Q: What does r2SCAN+rVV10 give for RbRu₃O₆ (space group P1̄, No. 2)?
A: The magnetic moment is 0.0 μB per atom.

Task: estimate the PBE result for Ta₂MnFe₅B₂ (space group P4/mbm, No. 127).
Answer: magnetic moment 0.0 μB per atom

Task: estimate the r2SCAN+U result for BiNiF₆ (space group R3̄, No. 148).
Answer: mean atomic volume 14 Å3/atom

Task: estimate the r2SCAN result for LiFe(CO₃)₂ (space group R3̄, No. 148).
Answer: theoretical bandgap 1.6 eV

Q: What does PBEsol give for Mg(BF₄)I (space group P4₂/ncm, No. 138)?
A: The E_f is -2.6 eV/atom.

Task: estimate the HSE06 result for SnO₂ (space group Cmmm, No. 65).
Answer: theoretical bandgap 0.0 eV
As measured, SnO2 (phase not stated) has a band gap of 3.6 eV (macroscopic bulk).

Task: estimate the r2SCAN result for Mn₄SbAs (space group P4mm, No. 99).
Answer: mean atomic volume 17 Å3/atom

Task: estimate the PBE result for Nb₂Ni₂RuSi₄ (space group Cmce, No. 64).
Answer: mean atomic volume 13 Å3/atom

Q: What does PBE give for MnS (space group P4/nmm, No. 129)?
A: The mean atomic volume is 23 Å3/atom.
When MnS (F-43m) is measured, the volume is 21.95 Å³/atom (diffraction).

Task: estimate the PBE+U result for MnV₂O₆ (space group I4/mmm, No. 139).
Answer: mass density 1.58 g cm⁻³

Q: What does r2SCAN give for BiCuSn₃Se₅ (space group P3m1, No. 156)?
A: The magnetic moment is 0.0 μB per atom.

Q: What does r2SCAN+U give for NaGe2VO6 (space group C2/c)?
A: The mass density is 4.52 g cm⁻³.

Task: estimate the r2SCAN result for TiVAs₂ (space group P3̄m1, No. 164).
Answer: E_f -0.9 eV/atom

Task: estimate the r2SCAN result for OsSbP (space group Pmn21).
Answer: mass density 10.50 g cm⁻³

Q: What does r2SCAN+U give for BaMnFe3O7 (space group P21)?
A: The magnetic moment is 0.0 μB per atom.

Task: estimate the r2SCAN result for NaCu2O2(SO4)2 (space group C2/m).
Answer: theoretical direct gap E_g^dir 0.37 eV